Calculated properties

According to PBE, orthorhombic LaInO3 (Pnma) (+1% biaxial strain in the (001) plane) has a unit-cell parameter a of 6.071 Å, a b of 8.430 Å, a c of 5.714 Å, a density of 6.853 g/cm^3, an average nearest-neighbor distance of 2.235 Å and a minimum first-shell distance around In of 2.188 Å. In experiments on LaInO3 (Pnma), a = 5.92, b = 8.2, c = 5.71 Å (polycrystal, 95% dense, powder X-ray diffraction, on the paper's own axes). At the r²SCAN level, CoNiGe2 (Pmc2_1) shows a unit-cell parameter a of 3.398 Å, a b of 5.901 Å, a c of 5.220 Å, a density of 8.341 g/cm^3 and an average nearest-neighbor distance of 2.318 Å. At the PBE level, Zr2TiO6 (P-3m1) shows a unit-cell parameter a of 3.578 Å, a c of 8.601 Å, a density of 5.682 g/cm^3 and an average nearest-neighbor distance of 2.128 Å. At the PBE level, AlMoRhCo (Pmmm) (at 7.5 GPa) shows a unit-cell parameter a of 3.614 Å, a b of 3.603 Å, a c of 4.049 Å, a density of 8.967 g/cm^3, an average nearest-neighbor distance of 2.552 Å and a mean distance between the aluminum site and the 12 closest atoms of 2.659 Å. At the PBE level, monoclinic WO3 (P21/c) (-0.8% uniaxial strain along [001]) (remark: doubtful: the cells may differ in a second way, such as a distortion that only some of them made, so their differences needn't come from the stated change) shows a unit-cell parameter a of 7.714 Å, a b of 7.593 Å, a density of 6.735 g/cm^3, an average nearest-neighbor distance of 1.811 Å, a minimum first-shell distance around O of 1.792 Å and a maximum first-shell bond length around oxygen of 1.996 Å. In experiments on WO3 (monoclinic, P21/c), a = 7.297, b = 7.528, c = 7.68 Å (powder, P21/n setting, XRD Rietveld refinement, on the paper's own axes). In experiments on unstrained WO3 (P21/c), the density is 7.16 g/cm³. According to PBE, Ba2LaTaO6 (R-3) (at 16 GPa) has a unit-cell parameter a of 6.026 Å, a c of 14.18 Å, a density of 7.712 g/cm^3, an average nearest-neighbor distance of 2.135 Å, a minimum first-shell distance around O of 1.977 Å and a maximum first-shell bond length around oxygen of 1.977 Å. According to PBE+U, FeCo2O4 (Imma) has a unit-cell parameter a of 5.861 Å, a b of 5.920 Å and a c of 8.322 Å. According to PBEsol, InGa3As3Bi (Amm2) (at 3 GPa) has a unit-cell parameter a of 4.120 Å, a b of 8.275 Å, a c of 11.71 Å, a density of 6.305 g/cm^3, an average nearest-neighbor distance of 2.467 Å and a minimum first-shell distance around Ga of 2.417 Å. According to r²SCAN, Ba2FeTaO6 (P4/mmm) (-1.5% uniaxial strain along [110]) (remark: not the ground state) has a unit-cell parameter a of 4.003 Å, a c of 8.366 Å, a density of 7.527 g/cm^3, an average nearest-neighbor distance of 2.143 Å, a minimum first-shell distance around Ta of 1.969 Å and a maximum first-shell bond length around tantalum of 2.001 Å. According to PBEsol, Ca2TiSiO6 (Fm-3m) has a unit-cell parameter a of 7.405 Å, a density of 4.124 g/cm^3 and an average nearest-neighbor distance of 1.960 Å. Measurements on it find a = 7.41 Å (diffraction). At the PBE level, Ce2Al2GeSi (Imm2) (-1% uniaxial strain along [001]) shows a unit-cell parameter a of 4.235 Å, a b of 4.256 Å, a c of 14.58 Å, a density of 5.496 g/cm^3, an average nearest-neighbor distance of 2.683 Å and a minimum first-shell distance around Al of 2.412 Å. According to PBE, a 2D form of ScInSe3 has a unit-cell parameter a of 4.041 Å, an average nearest-neighbor distance of 2.609 Å and a vertical height h between the lowest and highest atoms of 6.678 Å. At the PBEsol level, ordered Mg0.5Zn0.5O (Pmn2_1) shows a unit-cell parameter a of 3.269 Å, a b of 5.607 Å, a c of 5.175 Å, a density of 4.260 g/cm^3, an average nearest-neighbor distance of 1.970 Å and a minimum first-shell distance around Zn of 1.972 Å. At the PBE+D3(BJ) level, W2Se3Te (P3m1) (+1% biaxial strain in the (0001) plane) shows a unit-cell parameter a of 3.367 Å, a c of 12.98 Å, a density of 9.546 g/cm^3, an average nearest-neighbor distance of 2.577 Å, a minimum first-shell distance around Se of 2.543 Å and a maximum first-shell bond length around selenium of 2.554 Å. According to rVV10, Ge2VBiS5 (P3m1) (at 1.5 GPa) has a unit-cell parameter a of 3.818 Å, a c of 15.06 Å, a density of 4.939 g/cm^3, an average nearest-neighbor distance of 2.620 Å, a minimum first-shell distance around Ge of 2.672 Å and a maximum first-shell bond length around germanium of 2.762 Å. According to PBEsol, cubic SrZrO3 has a unit-cell parameter a of 4.128 Å, a density of 5.354 g/cm^3 and an average nearest-neighbor distance of 2.235 Å. Experimentally, SrZrO3 (Pm-3m) has a = 4.154 Å (cubic perovskite) and a density of 5.48 g/cm³ (cubic, theoretical (X-ray) density). At the PBEsol level, SiO2 (Ima2) (-2% uniaxial strain along [100]) shows a unit-cell parameter a of 9.665 Å, a b of 8.740 Å, a c of 5.165 Å, a density of 1.829 g/cm^3, an average nearest-neighbor distance of 1.615 Å and a minimum first-shell distance around O of 1.609 Å. When unstrained SiO2 (hexagonal) is measured, the density is 2650 kg/m³ (298 K). According to PBEsol, Mn3InC (Pm-3m) (no spin) has a unit-cell parameter a of 3.833 Å, a density of 8.602 g/cm^3 and an average nearest-neighbor distance of 2.075 Å. Measurements on Mn3InC (Pm-3m) find a = 3.997 Å (room-temperature powder XRD). At the PBE level, Er4CoAs (P4/mcc) shows a unit-cell parameter a of 6.853 Å and a c of 6.085 Å. At the PBEsol level, L10 PtPd shows a unit-cell parameter a of 2.752 Å, a c of 3.899 Å, a density of 16.96 g/cm^3, an average nearest-neighbor distance of 2.752 Å, a minimum first-shell distance around Pt of 2.752 Å and a maximum first-shell bond length around platinum of 2.754 Å. According to PBE+D3(BJ), ordered W0.75Mo0.25Se2 (Imm2) (-4.5% biaxial strain in the (010) plane) has a unit-cell parameter a of 3.133 Å, a b of 26.02 Å, a c of 5.427 Å, a density of 9.605 g/cm^3, an average nearest-neighbor distance of 2.510 Å and a minimum first-shell distance around Mo of 2.505 Å. According to PBEsol, ordered Ta0.5Nb0.5Co3 (P4/mmm) (-1.6% biaxial strain in the (001) plane) has a unit-cell parameter a of 5.000 Å, a c of 3.649 Å, a density of 11.42 g/cm^3, an average nearest-neighbor distance of 2.498 Å, a minimum first-shell distance around Nb of 2.500 Å and a maximum first-shell bond length around niobium of 2.538 Å. According to r²SCAN, Na3Y3Se5S (Cm) (at 2 GPa) has a unit-cell parameter a of 7.032 Å, a b of 12.18 Å, a c of 7.133 Å, a density of 4.389 g/cm^3, an average nearest-neighbor distance of 2.831 Å and a minimum first-shell distance around Na of 2.926 Å. At the PBE level, ScMn5Sn2C2 (I4/mmm) (-1.5% biaxial strain in the (110) plane) shows a unit-cell parameter a of 5.770 Å, a c of 8.446 Å, a density of 6.867 g/cm^3, an average nearest-neighbor distance of 2.218 Å, a minimum first-shell distance around Mn of 2.008 Å and a maximum first-shell bond length around manganese of 2.076 Å. According to r²SCAN, HfZrTi2Si4 (Pmmm) (at 3 GPa) has a unit-cell parameter a of 3.741 Å, a b of 4.368 Å, a c of 7.689 Å, a density of 6.314 g/cm^3, an average nearest-neighbor distance of 2.677 Å and a minimum first-shell distance around Hf of 2.671 Å. At the LDA level, Sr3CdIrO6 (R-3c) shows a unit-cell parameter a of 9.409 Å, a c of 11.58 Å, a density of 7.446 g/cm^3, an average nearest-neighbor distance of 2.160 Å, a minimum first-shell distance around O of 2.002 Å and a maximum first-shell bond length around oxygen of 2.002 Å. As measured, Sr3CdIrO6 (R-3c) has a = 9.657 Å (powder). At the PBE level, beta-Sn (I41/amd) shows a unit-cell parameter a of 5.930 Å, a c of 3.228 Å, a density of 6.947 g/cm^3, an average nearest-neighbor distance of 3.073 Å and a shortest distance between tin and a neighbouring atom of 3.073 Å. When it is measured, a = 5.83 Å (β) and the density is 7.298 g/cm³ (β (white, tetragonal)). According to r²SCAN, Ti3NbSi2Ge2 (Pmmm) (at 16 GPa) has a unit-cell parameter a of 3.537 Å, a b of 4.280 Å, a c of 7.435 Å, a density of 6.462 g/cm^3, an average nearest-neighbor distance of 2.555 Å and a minimum first-shell distance around Ti of 2.530 Å. According to PBE, Si2CGe (P3m1) (+3% biaxial strain in the (0001) plane) has a unit-cell parameter a of 3.576 Å, a c of 17.62 Å, a density of 3.595 g/cm^3, an average nearest-neighbor distance of 2.081 Å, a minimum first-shell distance around Ge of 2.296 Å and a maximum first-shell bond length around germanium of 2.409 Å. According to LDA, Zr2Fe3Ge (P6_3/mmc) has a unit-cell parameter a of 4.913 Å, a c of 7.905 Å, a density of 8.494 g/cm^3, an average nearest-neighbor distance of 2.537 Å, a minimum first-shell distance around Ge of 2.468 Å and a maximum first-shell bond length around germanium of 2.468 Å. In the lab, it shows a = 5.02, c = 8.169 Å (MgZn2 type). According to PBE, Sr3CaSi8 (R32) has a unit-cell parameter a of 9.195 Å, a c of 11.34 Å, a density of 3.164 g/cm^3 and an average nearest-neighbor distance of 2.663 Å. At the PBE level, TiCoCuAl (P4mm) shows a unit-cell parameter a of 2.837 Å, a c of 6.527 Å, a density of 6.236 g/cm^3 and an average nearest-neighbor distance of 2.523 Å.